First-principles data

In2GaAsSb2 (space group #156), +0.75% biaxial strain in the (0001) plane by SG4 → cell volume per atom 30.6 A^3/atom
CsTlIn2I4 (cesium thallium indium iodide) (space group #10) by PET-OMat-S (machine-learned potential) → cell volume per atom 48.2 A^3/atom
Pt3RhCu2Al6 intermetallic (space group #107), +2% biaxial strain in the (001) plane by HSE06 hybrid DFT → cell volume per atom 14.1 A^3/atom
Ta4GaGe (tantalum gallium germanide) (space group #97) by HSE06 hybrid DFT → cell volume per atom 16.7 A^3/atom
CuNiSn4 intermetallic (space group #166) by BEEF-vdW → cell volume per atom 22.4 A^3/atom
low quartz (silicon(IV) oxide) by rigid-ion Morse (force field) → cell volume per atom 12.7 A^3/atom; vs observed: volume = 12.56 Å³/atom (diffraction)
NbVMo2 intermetallic (space group #225) by mBEEF → cell volume per atom 15.3 A^3/atom
Co3RhFe2Ga2 (space group Fmmm) by DFT (PBEsol) → cell volume per atom 11.8 A^3/atom
AuAlS2 (gold aluminum sulfide) (space group #122) by SevenNet-l3i5 (machine-learned potential) → cell volume per atom 21.6 A^3/atom
Mo3WO12 (space group P1), +3% biaxial strain in the (001) plane by r2SCAN+SOC → cell volume per atom 13.5 A^3/atom
4H-stannic sulfide (space group #186), -1% biaxial strain in the (0001) plane by PET-MAD-S 1.6+D3(BJ) (machine-learned potential) → cell volume per atom 22.6 A^3/atom
NaSbSe2 (space group #166) by PET-OMat-S (machine-learned potential) → cell volume per atom 26.5 A^3/atom